At the PET-OMat-S (machine-learned potential) level, L12 Fe3Ni shows a Debye temperature from elastic constants of 413.4 K.

According to RPBE, the (111) surface of L12 Pt3Mn [Pm-3m] (6.8 Å film) has a total magnetic moment per atom of 1.18 μB/atom.

At the PBE+D3(BJ) level, a nanosheet of InGaSeTe [P3m1] (1 layer) shows an average nearest-neighbor distance of 2.648 Å, a distance between the outermost atomic planes of 5.203 Å and a length of lattice vector a of 4.054 Å.

According to PET-OMat-S (machine-learned potential), 6R-calcium disilicide [R-3m] has a mean atomic volume of 22.0 A^3/atom. In experiments on CaSi2 (P-3m1), the volume is 22.25 Å³/atom (diffraction).

At the r²SCAN level, the (11-20) surface of Al2PAs [R3m] (7.9 Å film) shows a conduction band minimum below the vacuum level of 4.20 eV.

At the GGA-PBEsol level, V(N)^0 in alpha-lithium nitride (32-atom cell) shows a theoretical energy of the lowest unoccupied state relative to the highest occupied state of 0.000 eV.

According to GGA-PBE, the (11-20) surface of MgZnO2 [R-3m] (7.4 Å film) has a conduction band minimum below the vacuum level of 3.49 eV.

According to DFT-LDA, the (100) surface of TiMoSi2 [Imm2] (7.7 Å film) (remark: doubtful: it includes the strain energy of another functional's geometry) has a specific surface energy of 2.38 J/m2.

At the PBE+D4 level, the (110) surface of B1 aluminum nitride (11.5 Å film) shows a conduction band minimum below the vacuum level of 3.36 eV. As measured, AlN (phase not stated) has an electron affinity of 1.9 eV (clean surface, approximate).

At the HSE level, a slab model of the (001) surface of MgO (magnesium oxide) (about 8 Å thick) shows a conduction band minimum below the vacuum level of 1.34 eV.

According to DFT-LDA, the (10-10) surface of AgCu2 [P-3m1] (7.0 Å film) has a workfunction of 4.89 eV.

According to DFT-LDA, ScInSi2O7 [C2] has a mean atomic volume of 11.5 A^3/atom.